half-Heusler TaIrSn: theory against experiment

Direct gap. Calculations give 1.53 eV with AM05, 3.00 eV with PBE0, 1.52 eV with WC, 2.13 eV with GW (G0W0@PBEsol), 2.34 eV with HSE06, 1.66 eV with AK13, 1.54 eV with PBE, 1.87 eV with r2SCAN+rVV10, 1.54 eV with rev-vdW-DF2, 1.90 eV with RS-DDH, 1.48 eV with LDA, 1.86 eV with r2SCAN, 1.54 eV with PBEsol and 1.72 eV with mBJ. Measurements give 2.4 eV (smallest direct gap, powder, diffuse reflectance).

Band gap. Calculations give 1.27 eV with GW (G0W0@PBEsol), 1.33 eV with LAK, 0.97 eV with MS2, 1.41 eV with mTASK, 2.26 eV with PBE0, 1.17 eV with r2SCAN+rVV10, 0.95 eV with PBE, 1.11 eV with mBJ, 1.16 eV with rSCAN, 1.31 eV with an optimally tuned hybrid with spin-orbit coupling, 0.94 eV with PBEsol, 1.17 eV with r2SCAN, 0.91 eV with LDA and 1.61 eV with HSE06. Experiment gives 2.4 eV (optical gap, diffuse reflectance).